Calculated properties

Q: What does DFT-PBE give for a sheet of MoS2?
A: The ionisation energy is 5.94 eV.

Q: What does DFT (LDA) give for a two-dimensional structure of RuNiCl6 (+0.5% biaxial strain in its plane)?
A: The ionisation energy is 6.27 eV.

Task: estimate the DFT-PBE result for HfZrSe4 (space group P21/m) (-3% uniaxial strain along [100], other dimensions held).
Answer: electron band mass 0.33 mₑ

Q: What does MACE-MPA-0 (machine-learned potential) give for NbMoSe3Te (space group P3m1) (remark: doubtful: it includes the strain energy of another functional's geometry)?
A: The heat of formation is -0.66 eV/atom.

Q: What does DFT-PBE give for alpha-iron?
A: The incompressibility is 191 GPa.
Experimentally, it has a bulk modulus of 168.3 GPa (bcc).

Task: estimate the AM05+SOC result for B1 strontium telluride (+2% uniaxial strain along [111]).
Answer: calculated band gap E_g 1.47 eV
In experiments on unstrained SrTe (Fm-3m), the smallest direct gap is 3.6 eV (optical spectroscopy).

Q: What does DFT-PBEsol give for germanium monosulfide (space group R3m) (-1.5% biaxial strain in the (0001) plane) (remark: doubtful)?
A: The unit cell dimension c is 9.554 Å and the d_max from S to its first coordination shell is 2.801 Å.

Task: estimate the PET-MAD-S 1.6 (machine-learned potential) result for GeZrSi2O8 (space group Amm2) (at 1.5 GPa).
Answer: V/N 9.9 A^3/atom

Q: What does PET-OMat-S (machine-learned potential) give for Pb6S3Se2Te (space group P2/m) (-2% uniaxial strain along [100])?
A: The energy relative to the unstrained structure is 1.598 meV atom⁻¹ and the uniaxial tensile stress (negative in compression) is -0.855 GPa.

Task: estimate the DFT-PBE result for La5Sn3 (space group P63/mcm).
Answer: V/N 34.5 A^3/atom

Q: What does DFT-r2SCAN give for Ir4SiGe3 (space group R3)?
A: The V/N is 14.2 A^3/atom.

Task: estimate the PET-OMat-S (machine-learned potential) result for NaLiO8Cl2 (space group Amm2) (-1.2% biaxial strain in the (100) plane).
Answer: V/N 13.5 A^3/atom

Task: estimate the PET-MAD-S 1.6 (machine-learned potential) result for AuInS3 (space group C2/c) (remark: without LO-TO splitting).
Answer: maximum zone-center phonon frequency (no LO-TO splitting) 334 cm⁻¹

Task: estimate the CHGNet 0.3.0 (machine-learned potential) result for Ru3PtPdNi (space group Pmm2) (-1% biaxial strain in the (001) plane).
Answer: energy relative to the unstrained structure 2.422 meV atom⁻¹ and mean biaxial stress (tension positive) -2.686 GPa

Task: estimate the HSEsol result for a two-dimensional structure of Zr3SnS8.
Answer: calculated band gap E_g 0.77 eV

Q: What does DFT-PBE give for LaTiSc2O6 (space group I-42m)?
A: The magnetization M is 0.10 Bohr magnetons per atom.

Q: What does DFT-PBEsol give for Ni6BSi2 (space group P-62m) (-1.6% uniaxial strain along [0001])?
A: The lattice parameter a is 6.116 Å, the unit cell dimension c is 2.760 Å, the mass per unit volume is 7.786 g/cc, the average nearest-neighbor distance is 2.209 Å, the d_min(Ni–first shell) is 2.042 Å and the d_max from Ni to its first coordination shell is 2.760 Å.
Experiment gives unstrained Ni6BSi2 (Fe2P type (C22), P-62m) a = 6.105, c = 2.875 Å.

Task: estimate the DFT-r2SCAN result for MgZn3O4 (space group P3m1).
Answer: calculated band gap E_g 1.66 eV
Experimentally, MgZn3O4 (alloy, P63mc) has a band gap of 3.83 eV (film, optical absorption).

Task: estimate the r²SCAN+D3(BJ) result for MgCdGe2O6 (space group R3).
Answer: calculated lowest direct bandgap 3.004 eV

Q: What does DFT-PBEsol give for TiNbMoSi6 (space group P2)?
A: The near-Fermi-level density of states (DOS, window half-width ≈ 0.2 eV) is 0.337 states/eV per atom.

Task: estimate the DFT-PBE result for monoclinic zirconia (space group P21/c) (-1.5% biaxial strain in the (001) plane).
Answer: energy relative to the unstrained structure 6.480 meV atom⁻¹ and mean biaxial stress (tension positive) -5.567 GPa

Task: estimate the PET-MAD-S 1.6+D3(BJ) (machine-learned potential) result for Al4Se3S (space group P3m1).
Answer: G_Hill 18.70 GPa, Young's modulus (Voigt–Reuss–Hill average) 47.11 GPa, second-order elastic constant C11 104.4 GPa, second-order elastic constant C12 29.39 GPa, second-order elastic constant C13 10.45 GPa and second-order elastic constant C33 34.25 GPa

Q: What does DFT-PBEsol give for PbTaCSn (space group P3m1)?
A: The V/N is 21.1 A^3/atom.

Task: estimate the r²SCAN+rVV10 result for trigonal selenium (space group P3221) (-3.6% biaxial strain in the (0001) plane, other dimensions held) (remark: without LO-TO splitting).
Answer: maximum zone-center phonon frequency (no LO-TO splitting) 219 cm⁻¹
Measurements on unstrained Se (P3221) find a highest zone-centre phonon of 237 cm⁻¹ (Raman-active A1 mode).

Task: estimate the DFT-PBE result for InGa2As3 (space group P63mc).
Answer: V/N 25.7 A^3/atom

Q: What does DFT (LDA) give for ZnHgSeTe (space group Pmm2) (+4.5% biaxial strain in the (001) plane)?
A: The energy relative to the unstrained structure is 17.88 meV atom⁻¹ and the mean biaxial stress (tension positive) is 2.233 GPa.

Q: What does PBE+D3(BJ) give for Sb4STe5 (space group Pm) (+3% uniaxial strain along [001])?
A: The d_max from Te to its first coordination shell is 3.204 Å.

Q: What does MACE-MPA-0 (machine-learned potential) give for NbTi2O6 (space group P-3m1)?
A: The heat of formation is -2.78 eV/atom.

Task: estimate the DFT-PBE result for rutile titanium dioxide (space group P42/mnm).
Answer: calculated lowest direct bandgap 1.851 eV
In the lab, it shows a smallest direct gap of 3.2 eV (rutile).

Q: What does DFT-PBE give for TiSiC2 (space group Cm) (on the lattice of HfSiC2)?
A: The hole conductivity effective mass (directional harmonic mean) is 1.636 mₑ.

Task: estimate the DFT-HSE06 result for Na2BiVO6 (space group R3) (on the lattice of Na2BiNbO6).
Answer: calculated band gap E_g 1.76 eV

Task: estimate the DFT-PBE result for TiZrSe3Te (space group P21/m) (on the lattice of HfZrSe3Te).
Answer: calculated band gap E_g 0.00 eV